{"compound": "Li6FeV(CO3)2(PO4)2", "space_group": "#6", "method": "DFT-HSE06", "magnitude of the largest Fe magnetic moment within atomic spheres [μB]": 3.45, "magnitude of the largest V magnetic moment within atomic spheres [μB]": 2.20}
{"compound": "LaCuO3", "space_group": "#14", "method": "DFT-r2SCAN", "V/N [A^3/atom]": 15.0, "measured": "LaCuO3 (P4/mmm): volume 11.59 Å³/atom (diffraction)"}
{"compound": "LaPuCd2Sb2O2", "space_group": "#99", "method": "DFT-r2SCAN", "V/N [A^3/atom]": 22.7}
{"compound": "La10MgTi7O30", "space_group": "#143", "method": "r²SCAN + SOC", "valence-band spin splitting [meV]": 7, "spin-splitting parameter α of the valence band [eV Å]": 0.06, "conduction band spin-splitting energy [meV]": 0.00, "CB spin-splitting coefficient α [eV Å]": 0.07}
{"compound": "Rb2AgSn3S8", "space_group": "#160", "method": "r²SCAN+rVV10", "V/N [A^3/atom]": 28.3}
{"compound": "Li2TlPS4", "space_group": "#121", "method": "DFT-r2SCAN", "electric field gradient (EFG) V_zz at lithium nuclei [×10²¹ V/m²]": 0.132, "asymmetry parameter of the electric field gradient at Li": 0.00, "magnitude of the Li quadrupole coupling constant [MHz]": 0.128, "highest Li NQR frequency [MHz]": 0.064, "electric field gradient (EFG) V_zz at thallium nuclei [×10²¹ V/m²]": 2.70, "asymmetry parameter of the electric field gradient at Tl": 0.00}
{"compound": "SrMnF6", "space_group": "R-3m", "method": "r²SCAN+U", "Bader volume averaged over Sr sites [Å^3]": 16.3, "Bader volume averaged over Mn sites [Å^3]": 6.1, "Bader volume averaged over F sites [Å^3]": 12.8}
{"compound": "Tl3SrCd2F9", "space_group": "#164", "method": "DFT-r2SCAN", "n-type DOS effective mass [m₀]": 1.3, "effective conduction band density of states (300 K) [cm⁻³]": 3.8e+19, "energy of the next conduction band above the lowest one [eV]": 0.69, "effective mass (holes) [m₀]": 4.4, "valence band DOS mass [m₀]": 6.3, "300 K effective density of valence-band states N_V [cm⁻³]": 3.9e+20}